Simulation summary

BaCaMg4Sb4 (space group Cmmm), 1 + 1 superlattice by SG4 -> volume per atom 28.4 Å³/atom
AgGa3As2Se2 (space group P-4m2, #115) by r²SCAN -> volume per atom 23.8 Å³/atom
Au2Zn3Cu3 (space group Pmmm), 1 + 1 superlattice by BEEF-vdW -> volume per atom 14.8 Å³/atom
MAX-phase V2GaC by GGA-PBEsol -> volume per atom 11.6 Å³/atom
indium(I) bromide (space group Fm-3m, #225) by GGA-PBEsol -> volume per atom 34.2 Å³/atom; vs experiment: InBr (Cmcm): volume 32.67 Å³/atom (diffraction)
Na2SrS2 (space group P-3m1, #164) by HSE -> volume per atom 24.7 Å³/atom
Mo3WTe2S2Se4 (space group Pm), 4 + 4 superlattice by rev-vdW-DF2 -> volume per atom 21.2 Å³/atom
ordered HfZr0.5Ti0.5N (space group P2/m, #10), (2,2) superlattice by HSE -> volume per atom 15.0 Å³/atom
anti-CdI2-type dititanium oxide by BEEF-vdW -> volume per atom 12.4 Å³/atom
YBiO3 (space group P3m1), 1 + 1 superlattice by SevenNet-0 (machine-learned potential) -> volume per atom 14.9 Å³/atom
cadmium germanium phosphide (space group R3m, #160) by r²SCAN -> volume per atom 23.2 Å³/atom; vs experiment: CdGeP2 (I-42d): volume 22.15 Å³/atom (diffraction)
BaHOBr (space group P6_3mc, #186) by r²SCAN -> volume per atom 23.7 Å³/atom